Compound & Space group & Case & Method & Result & measured \\
\hline
K$_4$Cd$_4$As$_2$BiSb & I4mm & -3.6% biaxial strain in the (110) plane, other dimensions held & HSE & calculated smallest direct gap 0.597 eV; energy relative to the unstrained cell 17.60 meV/atom; mean in-plane stress, positive in tension -2.850 GPa & - \\
MgPb$_4$S$_3$Se$_2$ & I4mm & - & AM05 & calculated smallest direct gap 0.837 eV & - \\
ZnHg$_3$S$_4$ & Amm2 & - & HSE & calculated smallest direct gap 0.920 eV & - \\
WSrBa$_2$S$_6$ & C2/m & - & HSE & calculated smallest direct gap 1.105 eV & - \\
Ga4PAsSb2 & Amm2 & at 0.5 GPa & r²SCAN & calculated smallest direct gap 0.363 eV & - \\
Ba3ZrTi2O9 & Pmm2 & +1% biaxial strain in the (010) plane & GGA-PBEsol & calculated smallest direct gap 2.540 eV & - \\
Al3B4N7 & R3m & -1% uniaxial strain along [11-20] & LAK & calculated smallest direct gap 5.021 eV & - \\
chalcopyrite copper aluminum diselenide & - & +3% biaxial strain in the (100) plane, other dimensions held & LDA & calculated smallest direct gap 0.863 eV & unstrained CuAlSe2 (I-42d): band gap = 2.67 eV (295 K) \\